Computed values

* ordered Cd0.5Zn0.5S [No. 160]: HSE06 volume 22.6 Å³ per atom
* CaFe2O4-type strontium indate, -3% (010) biaxial strain: r2SCAN volume 12.8 Å³ per atom; vs lab value: unstrained SrIn2O4 (Pnma): volume 13.10 Å³/atom (diffraction)
* ordered Al0.75In0.25As [No. 215], at a pressure of 3 GPa: GFN1-xTB (tight binding) volume 21.7 Å³ per atom
* BeK2RbCsAs2 [No. 160]: PBEsol volume 36.7 Å³ per atom
* Pt2TiScCa [No. 119]: PBEsol volume 20.7 Å³ per atom
* Ca2TeF2 [I4/mmm]: r2SCAN volume 19.6 Å³ per atom
* TlNaS3 [No. 8]: r2SCAN volume 26.2 Å³ per atom
* PtSn3S6Se2 [No. 156]: rVV10 volume 23.5 Å³ per atom
* La6Te4SO [No. 12]: PET-MAD-S 1.6 (machine-learned potential) volume 29.4 Å³ per atom
* AuRhTa2 [No. 123]: HSE06 volume 16.2 Å³ per atom
* Zn3S2Te [Imm2]: PBEsol volume 21.8 Å³ per atom
* CoNb2 [No. 140]: PET-OMat-S (machine-learned potential) volume 15.7 Å³ per atom
* CsH2I [No. 59], +0.8% (001) biaxial strain: mBEEF volume 33.8 Å³ per atom
* Sn2CdZnP3As [No. 1], +1% (001) biaxial strain: PBEsol volume 24.5 Å³ per atom
* LiCsTeCl6 [No. 149], at a pressure of 6 GPa: LDA volume 23.8 Å³ per atom
* RbCsH2Po2 [No. 38]: PBEsol volume 34.2 Å³ per atom